DFT results

V$_3$B$_4$ in Immm, no. 71, +0.8% equibiaxial strain in (001)
functional: MACE-MPA-0 (machine-learned potential)
mean atomic volume: 8.7 A^3/atom
measured: unstrained V3B4 (Immm): volume 8.52 Å³/atom (diffraction)

ordered AlSe$_{0.25}$S$_{0.75}$ in P3m1, no. 156
functional: DFT-PBEsol
remark: doubtful: it includes the strain energy of another functional's geometry
ΔH$_f$: -0.85 eV atom⁻¹

L12 Ni3Fe in Pm-3m
functional: DFT (LDA)
DOS within ~0.2 eV of E$_F$: 0.780 states/eV per atom
mean Fermi velocity ⟨v$_F$⟩: 2.776 10⁵ m/s
spin polarisation of the electronic states near the Fermi level: -59.57 %
max. atomic spin moment m$_s$: 2.701 μB
measured: ordered moment 2.97 μB (for Fe, neutron diffraction)

Ti$_2$Ir$_3$Pt$_3$B$_2$ in P4mm, no. 99, P = 12 GPa
functional: DFT-PBE
mean atomic volume: 13.9 A^3/atom